First-principles data

NiO (nickel monoxide) [Fm-3m, No. 225], (001) plane strained biaxially by -1%
functional: MACE-MPA-0 (machine-learned potential)
remark: not the ground state
volume: 9.5 Å³/atom
measured: unstrained NiO (Fm-3m): volume = 9.12 Å³/atom (diffraction)

PtNiGe3 [P3m1]
functional: PET-OMat-S (machine-learned potential)
volume: 16.8 Å³/atom

HfSiO4 [I41md]
functional: DFT (PBEsol)
volume: 10.1 Å³/atom
measured: HfSiO4 (I41/amd): volume = 10.73 Å³/atom (diffraction)

CsRbPt3S4 [Fmm2, No. 42]
functional: DFT (PBEsol)
volume: 25.6 Å³/atom

wurtzite carborundum
functional: PW91
volume: 10.6 Å³/atom
measured: volume = 10.34 Å³/atom (diffraction)

Li2MgMnPd4 [R-3m, No. 166]
functional: SCAN
volume: 14.0 Å³/atom

CdSnS2 [P4mm]
functional: rev-vdW-DF2
volume: 24.4 Å³/atom

rutile-type chromium(IV) oxide
functional: PET-OMat-S (machine-learned potential)
volume: 10.0 Å³/atom
measured: volume = 9.50 Å³/atom (diffraction)